Calculated properties

At the r2SCAN level, orthorhombic yttrium orthoaluminate (Pnma) (biaxial ε∥ = -0.8%, (001) plane) shows a d_max from Y to its first coordination shell of 2.572 Å and an out-of-plane strain normal to (001) of 0.572 %.
At the HSE06 level, Au4Si (I-42m) (-3% uniaxial strain along [110]) shows an average volume per atom of 17.9 A^3/atom.
At the HISS+SOC level, tetragonal SrNiSi (P4/nmm) shows an average DOS within approximately ±0.2 eV of the Fermi level of 0.541 states/eV per atom.
According to HSE06, rhombohedral BaAg₄Sb₂ (R3̄m) (fixed SrAg₄Sb₂ cell) has an average DOS within approximately ±0.2 eV of the Fermi level of 0.101 states/eV per atom.
At the PET-MAD-S 1.6+D3(BJ) (machine-learned potential) level, rhombohedral Cs₃Sc₂AlSb₃H₃ (R3) shows a C44 of 14.37 GPa, a VRH Poisson's ratio of 0.259, a vL (polycrystal) of 3.332 km/s, an aggregate shear-wave velocity VS of 1.901 km/s and a Debye temperature (elastic) of 200.4 K.
At the PBEsol level, hexagonal TiPdIn (P6₃/mmc) shows a compression modulus of 139 GPa.
According to HSE06, tetragonal B₂AsN (P4̄m2) ((001) plane strained biaxially by +1.5%, remaining dimensions unchanged) has a wavenumber of the lowest-lying optical phonon at the Brillouin zone centre (negative if imaginary) of 330.2 cm⁻¹.
According to AM05, hexagonal TiZn₃ (P6₃/mmc) has an average volume per atom of 14.0 A^3/atom. In the lab, TiZn3 (Pm-3m) shows a volume of 15.20 Å³/atom (diffraction).
According to PBEsol, rhombohedral ZnAlAsTe (R3m) has a C13 of 32.90 GPa, a C33 of 115.3 GPa, a C44 of 26.82 GPa, a VRH Poisson's ratio of 0.280, a vL (polycrystal) of 4.577 km/s and an aggregate shear-wave velocity VS of 2.528 km/s.
At the r2SCAN level, monoclinic CuAgB₂S₂Se₂ (C2) (biaxial ε∥ = -1.6%, (010) plane) shows a theoretical smallest valence-to-conduction band gap at the same k-point of 2.118 eV.
According to vdW-DF3-opt2, orthorhombic Pb₃SeTe₂ (Immm) has an average volume per atom of 32.6 A^3/atom.
At the PBEsol level, orthorhombic Mo₃Cu (Cmmm) shows an average volume per atom of 14.5 A^3/atom.
According to PET-OMat-S (machine-learned potential), tetragonal CaPdRhGe₂ (I4̄m2) has a heat of formation of -0.72 eV per atom.
At the HLE17 level, In2GaAl2P5 (I-4m2) (+2.25% shear strain between [110] and [001]) shows a theoretical bandgap energy of 1.89 eV.
According to mBJ, ScGaAl2N4 (Pm) has an electron effective mass of 0.34 m0.
According to HSE12, orthorhombic Zr₂Fe₂Al (Immm) (+3% axial strain in the [100] direction) (remark: without LO-TO splitting) has a highest Γ-point phonon frequency of 326 cm⁻¹.
According to PET-OMat-S (machine-learned potential), orthorhombic Ge₃Sn₃C₂ (Pmm2) has an average volume per atom of 20.6 A^3/atom.
According to vdW-DF3-opt1, tetragonal Ti₃InGa₂ (P4/mmm) has an average DOS within approximately ±0.2 eV of the Fermi level of 0.753 states/eV per atom.
According to optB88-vdW, rhombohedral In₃AlBi₄ (R3m) (fixed In₃AlSb₄ cell) has an average DOS within approximately ±0.2 eV of the Fermi level of 0.060 states/eV per atom.
At the HSE06 level, MoSi2-type Ti₂Pd (biaxial ε∥ = -3%, (100) plane) shows a wavenumber of the lowest-lying optical phonon at the Brillouin zone centre (negative if imaginary) of 159.2 cm⁻¹.
At the r2SCAN level, VNbWC3 (I4mm) (+1.5% uniaxial strain along [100], other dimensions held) shows a wavenumber of the lowest-lying optical phonon at the Brillouin zone centre (negative if imaginary) of 129.9 cm⁻¹.
According to HSE12+SOC, monoclinic SrCa₅Se₆ (C2/m) has an average volume per atom of 27.0 A^3/atom.
At the optPBE-vdW level, tetragonal W₂Mo₂Si₇Ge (I4mm) (at 4.5 GPa) shows an average volume per atom of 13.7 A^3/atom.
According to HSE06, hexagonal Hf₆SeS₅ (P6̄2m) has an average DOS within approximately ±0.4 eV of the Fermi level of 0.237 states/eV per atom, a largest normal-mode wavenumber at the simulation cell's Brillouin-zone center of 339.9 cm⁻¹ and an enthalpy of mixing ΔH_mix from the P63/mmc end members HfSe and HfS of 10.27 meV atom⁻¹.